Task: estimate the WC result for Cu4In3AlO8 [P2/m, no. 10] (at 4 GPa).
Answer: calculated band gap 0.60 eV

Q: What does GGA-PBE give for YScIn2N4 [Pmm2, no. 25] (Pmm2 configuration, 46% heteroatomic pairs)?
A: The mean atomic volume is 13.1 A^3/atom.

Task: estimate the DFT-LDA result for Se [Pm-3m].
Answer: mean atomic volume 22.3 A^3/atom
Experiment gives Se (P21/c) a volume of 28.47 Å³/atom (173 K, diffraction).

Task: estimate the DFT-LDA result for SnGeF8 [C2/m] (+2% uniaxial strain along [010]).
Answer: mean atomic volume 11.7 A^3/atom

Task: estimate the GGA-PBEsol result for Ca2AsH [P4/mmm, no. 123].
Answer: mean atomic volume 21.2 A^3/atom

Task: estimate the GGA-PBEsol result for Mg3Cd2O5 [R-3m, no. 166].
Answer: ρ 5.797 g/cm^3, mean nearest-neighbour distance 2.171 angstrom, lattice parameter along the a axis 3.106 angstrom, cell length c 38.85 angstrom and mean Cd-site bond distance (CN = 6) 2.335 angstrom

Q: What does DFT-LDA give for B2 ScAl [Pm-3m, no. 221]?
A: The DOS within ~0.2 eV of EF is 0.395 states/eV per atom and the average Fermi velocity is 4.325 10⁵ m/s.

Q: What does PET-MAD-S 1.6 (machine-learned potential) give for InBNSb [P3m1, no. 156]?
A: The mean atomic volume is 17.4 A^3/atom.

Task: estimate the GGA-PBEsol result for Pd2Pt3 [I4/mmm, no. 139].
Answer: DOS within ~0.2 eV of EF 1.993 states/eV per atom

Q: What does PET-OMat-S (machine-learned potential) give for Fe3CoPdNi7 [Pmm2, no. 25] (under biaxial strain of -0.75% in the (001) plane)?
A: The elastic strain energy is 0.730 meV atom⁻¹ and the average in-plane stress (tensile positive) is -1.408 GPa.

Task: estimate the GGA-PBE result for ZnSc2PbO6 [P-6m2].
Answer: mean atomic volume 13.0 A^3/atom

Task: estimate the GGA-PBEsol result for M'-yttrium orthotantalate [P2/c, no. 13] ((010) plane strained biaxially by +2.4%, remaining dimensions unchanged).
Answer: elastic strain energy 17.24 meV atom⁻¹ and average in-plane stress (tensile positive) 9.394 GPa